monoclinic Ga5AlN4P2 (Cm), +1% (001) biaxial strain
functional: MS2
volume per atom: 13.8 Å³ per atom

monoclinic PdPt2Co3O6 (C2/m), P = 8 GPa
functional: WC
DOS within ~0.4 eV of E_F: 0.263 states/eV per atom

CoSb2Te4, nanosheet, -0.75% equibiaxial in-plane strain
functional: DFT (PBE)
remark: doubtful
DOS within ~0.2 eV of E_F: 0.422 states/eV per atom

Ga3N2P (P3m1), -3% biaxial strain in the (0001) plane
functional: PET-OMAD-S (machine-learned potential)
volume per atom: 13.3 Å³ per atom

GeSc4Te7 (P-3m1)
functional: HSE03
theoretical electronic band gap: 1.09 eV

trigonal CaPb2AsBi (P3m1)
functional: PET-OMAD-S (machine-learned potential)
formation enthalpy: -0.27 eV atom⁻¹

tetragonal IrNi3Si8 (P4/mmm)
functional: SevenNet-l3i5 (machine-learned potential)
remark: doubtful: it relaxed to a cell whose proportions differ from the given one's by over 8%
Hill-averaged shear modulus G_H: 22.15 GPa
VRH Young's modulus: 63.60 GPa
C11: 195.8 GPa
C12: 133.4 GPa
C13: 160.2 GPa
C33: 195.1 GPa

tetragonal LaMnSi (P4/nmm)
functional: MACE-MPA-0 (machine-learned potential)
volume per atom: 21.0 Å³ per atom

cubic Zr4CoIr3Sb4 (P-43m)
functional: DFT (PBEsol)
Poisson's ratio from the Hill-averaged bulk and shear moduli: 0.294
polycrystalline longitudinal sound velocity: 5.072 km/s
polycrystalline transverse sound velocity: 2.740 km/s
Θ_D (elastic): 334.6 K

TiVMn2B2 (Fmm2), +3% shear strain between [010] and [100]
functional: SevenNet-l3i5 (machine-learned potential)
energy difference ΔE with respect to the unstrained lattice: 4.924 meV atom⁻¹
σ_shear: 5.219 GPa

tetragonal InLiSe (P4/mmm)
functional: WC
remark: doubtful
DOS within ~0.2 eV of E_F: 0.358 states/eV per atom
⟨v_F⟩: 6.890 10⁵ m/s

Ba2HfPbO6 (P4/mmm)
functional: MACE-MPA-0 (machine-learned potential)
formation enthalpy: -2.67 eV atom⁻¹

tetragonal KCuCrN2 (P-4m2)
functional: optB88-vdW
remark: doubtful
DOS within ~0.2 eV of E_F: 0.356 states/eV per atom
spin polarization near E_F: 75.82 %

cubic perovskite CsHgF3 (Pm-3m), +1% (001) biaxial strain
functional: DFT (PBE)
volume per atom: 20.6 Å³ per atom
measured: unstrained CsHgF3 (Pm-3m): volume 19.09 Å³/atom (diffraction)

monoclinic SnSiO4 (C2), uniaxial strain ε = -0.8% along [010]
functional: DFT (PBEsol)
lattice parameter a: 5.263 Å
lattice parameter b: 9.236 Å
cell length c: 8.932 Å
density: 3.225 g/cm^3
average nearest-neighbour interatomic distance: 1.700 Å
minimum first-shell distance around Sn: 1.916 Å

tetragonal TlReS4 (I41/amd), P = 3 GPa
functional: revTPSS
volume per atom: 26.7 Å³ per atom

GaSe, sheet
functional: DFT (r2SCAN)
remark: doubtful
hole effective mass (harmonic mean over directions): 2.854 m0

TiVGe2Si2 (F222), on the lattice of TiTaGe2Si2
functional: DFT (r2SCAN)
DOS within ~0.2 eV of E_F: 0.374 states/eV per atom

orthorhombic CoNiGe2 (Pmc21)
functional: DFT (LDA)
DOS within ~0.2 eV of E_F: 0.337 states/eV per atom

orthorhombic LuVHg (Fmm2), -2% (010) biaxial strain
functional: DFT (PBEsol)
largest single-site spin moment (m_max): 2.462 Bohr magnetons
mean biaxial stress (tension positive): -4.449 GPa

trigonal PtTe2 (P-3m1)
functional: DFT (LDA)
remark: without LO-TO splitting
highest phonon wavenumber at q = 0 (without LO–TO splitting): 173 cm^-1

trigonal WTiSeTe3 (P3m1)
functional: DFT (PBE)
theoretical electronic band gap: 0.00 eV

monoclinic CoNi3Ge2Si2 (Pm), in the unit cell of PdNi3Ge2Si2
functional: DFT (PBEsol)
average nearest-neighbour interatomic distance: 2.322 Å
Co-site bond length averaged over the 10 nearest neighbours: 2.538 Å

zinc-blende GaN (F-43m)
functional: GFN1-xTB (tight binding)
volume per atom: 12.9 Å³ per atom
measured: GaN (P63mc): volume 11.52 Å³/atom (diffraction)